orthorhombic GeSe, -1.5% (001) biaxial strain / BEEF-vdW / volume 26 Å³ per atom; vs expt.: unstrained GeSe (Pnma): volume 22.91 Å³/atom (diffraction)
c-BP, [110] axis strained uniaxially by +1% / r2SCAN / calculated smallest direct gap 3.515 eV; vs expt.: BP (F-43m): smallest direct gap 4.25 eV (film, photo- and electroreflectance)
GaInSc2S6 (space group Pm) / rVV10 / hole mass (harmonic mean over directions) 0.649 m_e / shear modulus (Hill average) 15.90 GPa / Young's modulus (Hill average) 40.33 GPa / highest zone-centre vibration of the computed cell 371.2 cm⁻¹ / energy of mixing from ScInS3 and ScGaS3 in the P21/m structure 7.877 meV/atom / Poisson's ratio (Hill average) 0.269
CaBa2B2O6 (space group R-3m) / HSE06 / calculated band gap 6.0 eV
Al4GaP2As3 (space group I-4m2), [110] axis strained uniaxially by -0.75% / HISS / calculated smallest direct gap 2.563 eV
Ta2Ni (space group Fmmm) / PBEsol / density of states within about 0.2 eV of the Fermi level 0.848 states/eV per atom / mean Fermi velocity 4.147 10⁵ m/s
BiLi2RbBr3Cl3 (space group P1), (100) in-plane biaxial strain of +1%, no out-of-plane cell relaxation / MS-PBEl / calculated band gap 3.9 eV
Ta6C5 (space group C2/m), -2% biaxial strain in the (001) plane / r2SCAN / longest distance from C to its first shell of neighbours 2.231 Å / strain normal to the (001) plane 1.532 %
Rb3BAs2 (space group C2/c), +3.6% shear, axes [001] and [010] / r2SCAN / static dielectric constant 8
Ruddlesden-Popper SnBa2O4 (space group I4/mmm), [001] axis strained uniaxially by +1% / QSGW / calculated band gap 5.6 eV
Zn2Mg3Te5 (space group I-4m2) / EV93 / mean electronic relative permittivity 6.073 / long-wavelength refractive index (mean over directions) 2.464 / birefringence (extraordinary less ordinary index) -0.041
NiZrSi (space group Imma) / r2SCAN / electron-phonon coupling constant λ 0.372 / electrons' mean free path at 300 K 3.757 nm
AlMn2Mo (space group Fm-3m) / RPA@PBEsol (remark: doubtful: it includes the strain energy of another functional's geometry) / formation energy -0.1 eV per atom
YLiK2I6 (space group R3) / PBEsol / hole mass (harmonic mean over directions) 0.698 m_e / shear modulus (Hill average) 5.28 GPa / Young's modulus (Hill average) 14.18 GPa / elastic constant C11 24.83 GPa / elastic constant C12 14.70 GPa
SbAsV2O8 (space group P2) / LDA / hole mass (harmonic mean over directions) 1.325 m_e
TiHf2Mg2 (space group I4/mmm) / PBEsol / volume 21 Å³ per atom
LiTiRhPb (space group F-43m) / BLYP (remark: doubtful) / static dielectric constant 44
B2 ZnY (space group Pm-3m), at 1 GPa / LDA / volume 21 Å³ per atom; vs expt.: ZnY (Pm-3m) at ambient pressure: volume 22.90 Å³/atom (diffraction)
Mo3S3Se2Te (space group P3m1), [1-100] axis strained uniaxially by -0.8% / r2SCAN+D3(BJ) / energy relative to the unstrained cell 0.709 meV/atom / uniaxial stress, positive in tension -1.467 GPa
GaAlP2 (space group P-4m2), periodic 3/3 multilayer / LDA / volume 20 Å³ per atom
MnMoCr2 (space group R-3m) / r2SCAN (remark: doubtful) / magnetic moment 0.2 μB per atom
scheelite NbLuO4 / r2SCAN (remark: doubtful) / electron effective mass 2.30 electron masses
Al2CuIrAg2 (space group F222) / PET-OMAD-S (machine-learned potential) (remark: without LO-TO splitting) / highest zone-center phonon 365 cm⁻¹
AuGeAs2 (space group C2/m), at 20 GPa / r2SCAN / density of states within about 0.2 eV of the Fermi level 0.300 states/eV per atom